Within PET-OMat-S (machine-learned potential), V₂Se₅ (space group C2/c, #15) is found to have a bulk modulus of 57 GPa.
Mg₅ZnS₂Te₄ (space group Cm, #8) was studied in PBEsol, where its bulk modulus equals 43 GPa.
ScZnGaSi (space group Pmmm, #47) was studied in MACE-MPA-0 (machine-learned potential), where its bulk modulus equals 88 GPa.
Within PBEsol, HgSn3Te3Se (space group Amm2) is found to have a bulk modulus of 32 GPa.
Within PBEsol, Zr₄ZnAg₃In₄ (space group Imm2, #44) is found to have a bulk modulus of 109 GPa.
Within PET-OMAD-S (machine-learned potential), In₄PAs₂Sb (space group P4̄m2, #115) is found to have a bulk modulus of 52 GPa.
Within MACE-MPA-0+D3(BJ) (machine-learned potential), CaAl₂ZrO₆ (space group R3, #146) is found to have a bulk modulus of 155 GPa.
TiRuAl2 (space group F-43m) was studied in r2SCAN, where its bulk modulus equals 175 GPa.
Within PBEsol, YRhSi (space group P4/nmm, #129) is found to have a bulk modulus of 118 GPa.
Ba₂Pd (space group I4/mmm, #139) was studied in MACE-MPA-0 (machine-learned potential), where its bulk modulus equals 16 GPa.
W₄C₃ (space group I4/mmm, #139) was studied in PBEsol, where its bulk modulus equals 366 GPa.
LaIrGa₅ (space group P4/mmm, #123) was studied in HSE06, where its bulk modulus equals 92 GPa.
Within HSE06, RuRh₄Al₅ (space group P4/mmm, #123) is found to have a bulk modulus of 219 GPa.
Within PBEsol, YHfPt₄Ga₂ (space group P6̄m2, #187) is found to have a bulk modulus of 166 GPa.
Within r2SCAN, TiSi₄C₅ (space group Imm2, #44) is found to have a bulk modulus of 212 GPa.
half-Heusler TiIrSb (space group F4̄3m, #216) was studied in PET-OMAD-S (machine-learned potential), where its bulk modulus equals 178 GPa.
HfSnSe₂Te₂ (space group C2/m, #12) was studied in HSE06+D3(BJ), where its bulk modulus equals 37 GPa.
Cs2SnH6 (space group Fm-3m) was studied in PET-OMat-S (machine-learned potential), where its bulk modulus equals 11 GPa.
MgPtPdSi (space group Pmmm, #47) was studied in PBEsol, where its bulk modulus equals 165 GPa.
Within PET-MAD-S 1.6 (machine-learned potential), W₃MoC₄ (space group Cmm2, #35) is found to have a bulk modulus of 312 GPa.
Within SevenNet-0 (machine-learned potential), In₄AlSb₃As₂ (space group Imm2, #44) is found to have a bulk modulus of 42 GPa.
BaCd5 (space group P6/mmm) was studied in PET-OMat-S (machine-learned potential), where its bulk modulus equals 34 GPa.
HfNbTiN3 (space group P312) was studied in PBEsol, where its bulk modulus equals 285 GPa.
cubic TiS2 (space group Fd-3m) was studied in LDA, where its bulk modulus equals 59 GPa. In experiments on TiS2 (P-3m1), the bulk modulus is 45.9 GPa (by x-ray diffraction under pressure).
Within PBEsol, RbNaZn₂As₂ (space group P3̄m1, #164) is found to have a bulk modulus of 36 GPa.
CaMg₂CdO₄ (space group Cmmm, #65) was studied in PBEsol, where its bulk modulus equals 139 GPa.
Within SevenNet-l3i5 (machine-learned potential), HfZr2Al (space group P4/mmm) is found to have a bulk modulus of 104 GPa.
InGa₂BAs₄ (space group Cm, #8) was studied in PET-OMat-S (machine-learned potential), where its bulk modulus equals 64 GPa.
Ti₂Ni₂GeSi (space group P4mm, #99) was studied in MACE-MPA-0 (machine-learned potential), where its bulk modulus equals 156 GPa.
Within PET-MAD-S 1.6 (machine-learned potential), InGa₂Al₂As₅ (space group Imm2, #44) is found to have a bulk modulus of 64 GPa.
Within PET-OMAD-S (machine-learned potential), Ti2LiSb3 (space group P-4m2) is found to have a bulk modulus of 83 GPa.
Within MACE-MPA-0 (machine-learned potential), Fe₃GaSi₂ (space group P6/mmm, #191) is found to have a bulk modulus of 136 GPa.